DFT results

rhombohedral PbPdF6 (R-3) / DFT (PBE) / cell volume per atom 17.8 Å^3/atom
Mn2Fe2N (P4/mmm) / DFT (r2SCAN) / elastic shear modulus 99 GPa / elastic modulus (E) 249 GPa
NaPb2Se3 (Immm) / DFT (r2SCAN) / cell volume per atom 27.3 Å^3/atom
CsAl(CN2)2 (I4/mcm) / DD-RSH-CAM with spin-orbit coupling / calculated bandgap difference (lowest direct − fundamental, DD-RSH-CAM) 0.14 eV
LaRhPd2 (P4/mmm) / DFT (PBE) / mass density 10.18 g/cc / energy relative to competing phases 117 meV atom⁻¹ / cohesive energy (E_coh) 4.93 eV per atom / density of states at the Fermi energy 0.98 per eV per atom
orthorhombic LiFeF4 (Pnc2) / DFT (r2SCAN) / magnetic moment 0.00 μB/atom
NaMn2SbTe (P4/nmm) / r2SCAN+rVV10 / cell volume per atom 26.0 Å^3/atom
orthorhombic RbAlO2 (Cmce) / DFT (r2SCAN) / magnetic moment 0.00 μB/atom
tetragonal CsAgF3 (I4/mcm) / DFT (r2SCAN) / mass density 5.53 g/cc / energy relative to competing phases -40 meV atom⁻¹ / cohesive energy (E_coh) 3.32 eV per atom
trigonal LiCo(CO3)2 (P-31c) / DFT (r2SCAN) / incompressibility 92 GPa
triclinic Rb2BiAuO4 (P-1) / DFT (r2SCAN) / magnetic moment 0.00 μB/atom
rhombohedral RbLu2ScO5 (R3m) / hybrid DFT (HSE06) / calculated minimum direct energy gap 4.44 eV
orthorhombic Tl3CuTe2 (Pmn2_1) / r2SCAN+rVV10 / mass density 8.40 g/cc / cohesive energy (E_coh) 2.90 eV per atom / density of states at the Fermi energy 0.012 per eV per atom
orthorhombic WO3 (I222) / r2SCAN+rVV10 / elastic shear modulus 48 GPa / elastic modulus (E) 110 GPa
orthorhombic CaCo3O4 (Pnma) / r2SCAN+U / mass density 4.48 g/cc
rhombohedral NaAg2AlF6 (R-3) / hybrid DFT (HSE06) / calculated minimum direct energy gap 4.71 eV
monoclinic CuNbO3 (C2/m) / r2SCANh / cell volume per atom 13.7 Å^3/atom; vs expt.: volume 13.54 Å³/atom (diffraction)
TmMg2Cd6 (P6/mmm) / a learned potential, which relaxed it where DFT didn't / MLIP-relaxed volume 22.07 Å^3/atom / formation energy after relaxation with a machine-learned potential only -0.124 eV per atom / E_hull (ML potential only, no DFT relaxation) 47 meV atom⁻¹
cubic Ba2Sn (Fm-3m) / DFT (r2SCAN) / magnetic moment 0.00 μB/atom
orthorhombic CsZr5As3 (Cmcm) / DFT (r2SCAN) / cell volume per atom 25.1 Å^3/atom
hexagonal Ba5CdPb3 (P6_3/mcm) / DFT (r2SCAN) / formation enthalpy -0.60 eV per atom
Ca3Mn2O7 (Cmc21) / DFT (r2SCAN) / largest atomic magnetic moment 2.40 Bohr magnetons / saturation magnetization 0.00 T / energy of the lowest non-ferromagnetic order relative to the ferromagnetic state -42 meV per magnetic atom
monoclinic KMgAlP2 (C2/m) / LAK / calculated minimum direct energy gap 1.89 eV
NaMn2CrO6 (P63/mcm) / r2SCAN+U / cell volume per atom 12.4 Å^3/atom
tetragonal CsReO4 (I4_1/a) / r2SCANh / cell volume per atom 21.4 Å^3/atom
hexagonal Gd3NiRh2Sn3 (P-62m) / DFT (r2SCAN) / elastic shear modulus 45 GPa / elastic modulus (E) 119 GPa
monoclinic Na3Fe5O9 (P2_1) / r2SCAN+U / formation enthalpy -1.72 eV per atom
Na2Te (Fm-3m) / PBEsol's bands and phonons, by Fröhlich's formula / Fröhlich parameter max(αe, αh) 3.2
tetragonal TaWSe (P4/nmm) / r2SCAN+rVV10 / formation enthalpy -0.34 eV per atom
Na2WS4 (P-421c) / DFT (PBE) / calculated minimum direct energy gap 1.82 eV
monoclinic Ta3Co4Si2 (Cm) / DFT (r2SCAN) / calculated Eg 0.00 eV
tetragonal CeNiAs2 (P4/nmm) / DFT (r2SCAN) / calculated Eg 0.00 eV